{"compound": "TlInP2S7", "space_group": "C2", "method": "DFT-PBE", "compression modulus [GPa]": 13}
{"compound": "GeSi2C2Sn", "space_group": "P3m1", "system": "N substitutional on C (next to 1 Si), 25% N", "method": "DFT (LDA)", "remark": "doubtful", "density of states within about 0.4 eV of the Fermi energy [states/eV per atom]": 0.143}
{"compound": "4H-SiC", "space_group": "P63mc", "system": "B substituting for Si (site 2 of 2), 1 in 16", "method": "PBE+D3", "substitution energy E_sub [eV]": 2.39}
{"compound": "CaMgTe2", "space_group": "P3m1", "system": "neutral Mg interstitial, under +1.2% of biaxial strain in the (0001) plane, 36-atom cell", "method": "DFT-PBEsol", "largest displacement of a host atom [Å]": 0.362}
{"compound": "GeSi2", "space_group": "C2/m", "system": "neutral missing Si atom (site 3 of 4), 72-atom cell", "method": "DFT-PBEsol", "remark": "doubtful", "total spin moment per cell [Bohr magnetons]": 0.187, "largest atomic spin magnetic moment [Bohr magnetons]": 0.023}
{"compound": "InGa5N6", "space_group": "Pm", "method": "DFT (LDA)", "calculated widest gap in the density of states around E_F [eV]": 0.964, "calculated ε(lowest unoccupied) − ε(highest occupied) [eV]": 0.964}
{"compound": "CsCl-type thorium monoarsenide", "method": "PET-MAD-S 1.6 (machine-learned potential)", "volume per atom [Å^3/atom]": 24.1, "observed": "ThAs (Fm-3m): volume = 26.62 Å³/atom (diffraction)"}
{"compound": "Hf3ZrO8", "space_group": "Pmm2", "system": "Si substitutional on Hf (site 2 of 2), 1 in 6", "method": "DFT-PBE", "lattice parameter along the a axis [Å]": 3.518, "b-axis length [Å]": 7.224, "unit cell dimension c [Å]": 5.260, "⟨d_NN⟩ (dopant site, 4-fold coordination) [Å]": 1.693, "ΔV_atom/V_atom [%]": -1.462}
{"compound": "Al2GaP3", "space_group": "Cmc21", "method": "DFT-PBE", "calculated density [g/cm³]": 2.870, "average nearest-neighbor distance [Å]": 2.381, "lattice parameter along the a axis [Å]": 11.66, "b-axis length [Å]": 6.729, "unit cell dimension c [Å]": 6.389, "average distance d_avg from Ga to the 4 nearest atoms [Å]": 2.388}
{"compound": "MoReS2Te2", "space_group": "Imm2", "system": "neutral missing Te atom (next to 1 Mo and 2 Re), 24-atom cell, from the pure elements", "method": "DFT (r2SCAN)", "E_form [eV]": 2.14}
{"compound": "beta-elemental tin", "method": "DFT-PBE", "volume per atom [Å^3/atom]": 28.4, "observed": "volume = 27.05 Å³/atom (diffraction)"}
{"compound": "HfTi2", "space_group": "C2/m", "system": "(100) slab, 4.8 Å film", "method": "DFT-PBEsol", "workfunction [eV]": 4.21}
{"compound": "CoIrNi2Si4", "space_group": "P21/m", "method": "PET-OMat-S (machine-learned potential)", "Debye temperature Θ_D from the average sound velocity [K]": 434.7}
{"compound": "MgZnSe2", "system": "film, in (11-20) orientation,, about 8 Å thick", "method": "HSE06@PBE", "calculated minimum direct energy gap [eV]": 3.383}
{"compound": "MgCdSSe", "space_group": "Pmm2", "system": "neutral missing Cd atom, 32-atom cell, from the pure elements", "method": "PET-OMAD-S (machine-learned potential)", "E_form [eV]": 3.62}
{"compound": "InAlNSb", "space_group": "R3m", "system": "Se substituting for Sb, 1 in 7", "method": "DFT-PBEsol", "substitution energy E_sub [eV]": -1.58}
{"compound": "Ga2AlAs2Sb", "space_group": "Cm", "system": "(010) slab, 8.4 Å film", "method": "DFT-PBE", "surface energy γ [J/m2]": 0.54}
{"compound": "In2AlPSb2", "space_group": "Imm2", "system": "(010) slab, 11.0 Å film", "method": "LAK", "electron affinity χ [eV]": 4.01}
{"compound": "hafnium germanate", "space_group": "C2/c", "system": "neutral missing Hf atom, 24-atom cell, from the pure elements", "method": "DFT-PBEsol", "remark": "doubtful: it relaxed to a cell whose proportions differ from the given one's by over 8%", "E_form [eV]": 15.83}
{"compound": "Ba2LaSbO6", "space_group": "R-3", "system": "Mg substitutional on La, 1 in 4", "method": "BLYP", "remark": "doubtful", "total spin moment per cell [Bohr magnetons]": 0.000, "largest atomic spin magnetic moment [Bohr magnetons]": 0.000}
{"compound": "vacancy-ordered double perovskite Rb2PdCl6", "space_group": "Fm-3m", "method": "DFT (r2SCAN)", "lattice parameter along the a axis [Å]": 9.931, "calculated density [g/cm³]": 3.323, "average nearest-neighbor distance [Å]": 2.594, "smallest interatomic separation [Å]": 2.331, "observed": "a = 9.87 Å (cubic)"}
{"compound": "Hf2Si3C5", "space_group": "P3m1", "system": "Y substitutional on Hf (site 1 of 2), 1 in 8", "method": "DFT (r2SCAN)", "total spin moment per cell [Bohr magnetons]": 1.001, "largest atomic spin magnetic moment [Bohr magnetons]": 0.134}
{"compound": "Cu2Zn", "space_group": "C2/m", "method": "DFT-PBE", "volume per atom [Å^3/atom]": 12.8}
{"compound": "TaB", "space_group": "Cmcm", "system": "(001) surface, 4.7 Å film", "method": "DFT (r2SCAN)", "calculated energy gap [eV]": 0.00, "observed": "bulk TaB (Cmcm): band gap = 0 eV (a metal, no gap)"}